BEEF-vdW gives RDP (space group No. 122) a lattice constant a of 7.686 Å and a lattice constant c of 7.479 Å. Experiment gives it a = 7.58, c = 7.28 Å (H2_2 (KH2PO4 type)).
rev-vdW-DF2 predicts that lithium metagermanate (space group No. 36) has a lattice constant a of 9.632 Å, a lattice constant b of 5.478 Å and a lattice constant c of 4.894 Å. Measurements on it find a = 9.634, b = 5.481, c = 4.843 Å (diffraction, on the paper's own axes).
r2SCANh gives neodymium sesquitelluride (space group No. 62) a lattice constant a of 12.330 Å, a lattice constant b of 4.431 Å and a lattice constant c of 12.077 Å. Experimentally, it has a = 12.186, b = 4.387, c = 11.869 Å (153 K, diffraction, on the paper's own axes).
DFT (r2SCAN) gives GaV4S8 (space group F-43m) a lattice constant a of 9.703 Å. In the lab, GaV4S8 (F-43m) shows a = 9.661 Å (diffraction).
vdW-DF3-opt2 predicts that L21 AlTiCo$_{2}$ has a lattice constant a of 5.789 Å. In experiments on it, a = 5.846 Å (L21 Heusler, polycrystal, X-ray Debye-Scherrer).
MS2 predicts that berthierite (FeSb$_{2}$S$_{4}$) (space group No. 62) has a lattice constant a of 11.182 Å, a lattice constant b of 3.656 Å and a lattice constant c of 13.678 Å. When it is measured, a = 11.401, b = 3.758, c = 14.148 Å (diffraction, on the paper's own axes).
optB88-vdW predicts that zinc-blende cuprous chloride has a lattice constant a of 5.408 Å. Measurements on it find a = 5.406 Å (γ, cubic, 298 K).
DFT (r2SCAN) predicts that neodymium orthovanadate (space group No. 141) has a lattice constant a of 7.360 Å and a lattice constant c of 6.436 Å. Measurements on NdVO4 (I41/amd) find a = 7.331, c = 6.436 Å (zircon, powder XRD Rietveld).
DFT-PBE predicts that hexagonal pentatitanium trisilicide has a lattice constant a of 7.470 Å and a lattice constant c of 5.128 Å. When it is measured, a = 7.465 Å (hexagonal).
DFT-PBEsol gives Co$_{3}$LuB$_{2}$ (space group No. 191) a lattice constant a of 4.890 Å and a lattice constant c of 2.978 Å. As measured, it has a = 4.959, c = 3.035 Å (diffraction).
rev-vdW-DF2 gives orpiment (diarsenic trisulfide) a lattice constant a of 4.154 Å, a lattice constant b of 9.562 Å, a lattice constant c of 12.289 Å and a cell angle β of 109.33 degrees. Measurements on it find a = 4.22, b = 9.57, c = 11.46 Å (monoclinic layered orpiment, powder XRD, on the paper's own axes).
SCAN gives copper aluminum telluride (space group No. 122) a lattice constant a of 6.016 Å and a lattice constant c of 11.961 Å. In experiments on it, a = 5.976, c = 11.8 Å (chalcopyrite, 298 K).
vdW-DF2 gives α-iron tetraphosphide (space group No. 14) a lattice constant a of 4.782 Å, a lattice constant b of 14.147 Å, a lattice constant c of 7.262 Å and a cell angle β of 101.64 degrees.
vdW-DF2 predicts that chalcopyrite ZnSnP2 (space group I-42d) has a lattice constant a of 5.851 Å and a lattice constant c of 11.733 Å. Experiment gives it a = 5.651 Å.
MS2 predicts that hexavanadium tridecaoxide (space group No. 12) has a lattice constant a of 11.888 Å, a lattice constant b of 3.668 Å, a lattice constant c of 10.117 Å and a cell angle β of 100.76 degrees. In experiments on it, a = 11.922, b = 3.68, c = 10.138 Å (on the paper's own axes).
DFT-PBE predicts that rock-salt europium monosulfide has a lattice constant a of 5.850 Å. Experimentally, it has a = 5.968 Å (fcc, 298 K).
LAK gives scheelite lithium yttrium fluoride a lattice constant a of 5.168 Å and a lattice constant c of 10.800 Å. Experimentally, it has a = 5.18, c = 10.74 Å (tetragonal, single crystal).
RPBE predicts that FeCaSi$_{2}$O$_{6}$ (space group No. 15) has a lattice constant a of 10.128 Å, a lattice constant b of 9.199 Å, a lattice constant c of 5.353 Å and a cell angle β of 105.32 degrees. Experiment gives it a = 9.843, b = 9.007, c = 5.24 Å (1.4 K, powder neutron diffraction, on the paper's own axes).
PBE+D3 predicts that tetraindium tritelluride (space group No. 58) has a lattice constant a of 12.773 Å, a lattice constant b of 15.497 Å and a lattice constant c of 4.478 Å. Experimentally, it has a = 12.756, b = 15.63, c = 4.441 Å (diffraction, on the paper's own axes).
hybrid DFT (HSE06) predicts that Bi$_{3}$CsSe$_{5}$ (space group No. 62) has a lattice constant a of 23.085 Å, a lattice constant b of 4.179 Å and a lattice constant c of 12.477 Å. As measured, Bi3CsSe5 (Pnma) has a = 22.74, b = 4.171, c = 12.472 Å (293 K, diffraction, on the paper's own axes).
hybrid DFT (HSE06) predicts that platinum (space group No. 225) has a lattice constant a of 3.934 Å. As measured, it has a = 3.92 Å (cubic).
revTPSS gives Mn7SiO12 (space group I41/acd) a lattice constant a of 9.464 Å and a lattice constant c of 18.651 Å. When it is measured, a = 9.44, c = 18.76 Å (braunite).
revPBE+D3 predicts that sulfate of potash (space group No. 62) has a lattice constant a of 7.549 Å, a lattice constant b of 5.812 Å and a lattice constant c of 10.173 Å. As measured, it has a = 7.476, b = 5.763, c = 10.071 Å (diffraction, on the paper's own axes).
DFT (LDA) predicts that Sr$_{4}$V$_{2}$O$_{21}$Se$_{6}$ (space group No. 43) has a lattice constant a of 11.917 Å, a lattice constant b of 24.554 Å and a lattice constant c of 12.401 Å. Experimentally, it has a = 12.158, b = 25.161 Å (single crystal, 296 K, single-crystal X-ray diffraction, on the paper's own axes).